Simulation summary

HISS run on MgS (R3m) finished: mean electron effective mass = 0.28 m_e
SevenNet-0+D3(BJ) (machine-learned potential) run on C6H4BClF3PO2 (C2/c, No. 15) finished: volume = 12.6 Å³/atom
DFT-PBEsol run on Fe4TiSi3 (P4/mmm, No. 123), -1% biaxial strain in the (001) plane finished: computed band gap = 0.00 eV
sX-LDA run on Zn4Te2SSe (Cm, No. 8) finished: mean electron effective mass = 0.17 m_e
r2SCAN+D3(BJ) run on Sb2As2Te3 (Pm, No. 6), at 6 GPa finished: longest distance from As to its first shell of neighbours = 3.036 Å, change in volume = -10.69 %
MS2 run on indium(III) nitride (InN) (P-6m2, No. 187) finished: density of states within about 0.2 eV of the Fermi level = 0.125 states/eV per atom
DFT (LDA) run on C10H8N2 (P21/c, No. 14), at 4.5 GPa finished: mean electron effective mass = 3.76 m_e
DFT-PBEsol run on CoAu2In (Pmmm, No. 47) finished: density of states within about 0.4 eV of the Fermi level = 0.825 states/eV per atom, largest spin moment on one atom = 0.599 μB, magnetocrystalline anisotropy (positive for an easy axis) = -0.011 meV/atom, magnetocrystalline anisotropy per volume (positive for an easy axis) = -0.107 MJ/m³, orbital moment of the most magnetic element = 0.040 μB, shear modulus (Hill average) = 46.37 GPa
DFT-PBEsol run on Al5GaSb5As (P1) (remark: without LO-TO splitting) finished: highest zone-center phonon frequency = 337 cm-1
vdW-DF2 run on Pb3Sn2HgTe6 (C2/m) finished: formation energy = -0.30 eV/atom
DFT (r2SCAN) run on YSc3O6 (R-3) finished: lattice constant a = 5.556 Å, lattice constant c = 14.85 Å, density = 4.012 g/cm³, mean distance to the nearest neighbour = 2.087 Å
BEEF-vdW run on molybdenum monocarbide (MoC) (P63/mmc, No. 194) finished: volume = 10.6 Å³/atom
SevenNet-0 (machine-learned potential) run on Cu8Sn3 (C2/m, No. 12) finished: volume = 14.8 Å³/atom
HSE03 run on ZrNi4Sb (F-43m), +1.2% biaxial strain in the (001) plane finished: net magnetic moment = 0.20 μB/atom
DFT (LDA) run on TlSe-type In0.5Ga0.5Se, +2.4% biaxial strain in the (001) plane finished: computed band gap = 0.00 eV
DFT (r2SCAN) run on Cu4ScInAl2S4Se4 (C2, No. 5), -2% biaxial strain in the (100) plane finished: hole mass (harmonic mean over directions) = 0.553 m_e, energy relative to the unstrained cell = 6.143 meV/atom, mean in-plane stress, positive in tension = -2.224 GPa
EAM (force field) run on Ti5Mo4Al (P4/mmm, No. 123) finished: elastic constant C44 = 85.52 GPa, Poisson's ratio (Hill average) = 0.304, longitudinal speed of sound in a polycrystal = 6.006 km/s, transverse speed of sound in a polycrystal = 3.185 km/s, elastic Debye temperature = 414.8 K
SCAN run on D022 NbPd3 (I4/mmm, No. 139), -1.2% biaxial strain in the (001) plane finished: density of states within about 0.2 eV of the Fermi level = 0.426 states/eV per atom, mean Fermi velocity = 4.895 10⁵ m/s, energy relative to the unstrained cell = 4.566 meV/atom, mean in-plane stress, positive in tension = -4.085 GPa
evGW@r2SCAN run on K3AlF6 (Fm-3m), +2% biaxial strain in the (001) plane, other dimensions held finished: computed band gap = 11.65 eV
DFT (r2SCAN) run on NbB3 (R-3m) finished: volume = 9.0 Å³/atom
DFT (r2SCAN) run on Rb2RuF6 (P-3m1, No. 164) finished: density of states within about 0.2 eV of the Fermi level = 0.602 states/eV per atom, spin polarisation near the Fermi level = -100 %, largest spin moment on one atom = 1.324 μB
DFT (r2SCAN) run on Ba2LaNbO6 (C2/m) (remark: doubtful: it includes the strain energy of another functional's geometry) finished: formation energy = -3.28 eV/atom
OFR2 run on TaRu5CoAl5 (I-4m2, No. 119) finished: density of states within about 0.4 eV of the Fermi level = 0.569 states/eV per atom
PET-OMat-S (machine-learned potential) run on CoNiAl2 (I4/mmm, No. 139) finished: elastic constant C44 = 126.6 GPa, Poisson's ratio (Hill average) = 0.317, longitudinal speed of sound in a polycrystal = 6.483 km/s, transverse speed of sound in a polycrystal = 3.357 km/s, elastic Debye temperature = 490.6 K
SevenNet-0 (machine-learned potential) run on Al2B6N5P3 (P3m1, No. 156), +2% uniaxial strain along [1-100] finished: volume = 9.2 Å³/atom
OFR2 run on Ir8Ge (I4/mmm) (remark: doubtful: it includes the strain energy of another functional's geometry) finished: formation energy = 0.10 eV/atom
GLLB-SC run on NaSrHgBi (F-43m, No. 216), -4.5% biaxial strain in the (001) plane (remark: doubtful) finished: hole mass (harmonic mean over directions) = 0.182 m_e
DFT (r2SCAN) run on Cs2KRbSe6 (Cm) finished: transverse speed of sound in a polycrystal = 1.404 km/s, elastic Debye temperature = 141.1 K
DFT (r2SCAN) run on Zr4CN3 (Cmmm, No. 65) finished: density = 7.054 g/cm³, mean distance to the nearest neighbour = 2.301 Å, lattice constant a = 6.537 Å, lattice constant b = 9.240 Å, lattice constant c = 3.266 Å, mean distance from the Zr site to its 6 nearest neighbours = 2.310 Å
r2SCAN+rVV10 run on calcium astatide (CaAt2) (P-3m1, No. 164), +2% biaxial strain in the (0001) plane finished: volume = 44.4 Å³/atom
DFT-PBEsol run on Sn6Ge5C (P3m1, No. 156) finished: formation energy = 0.33 eV/atom
MN15 run on β-manganese(II) pyrovanadate (C2/m, No. 12) finished: volume = 12.7 Å³/atom; vs observed: volume = 12.85 Å³/atom (diffraction)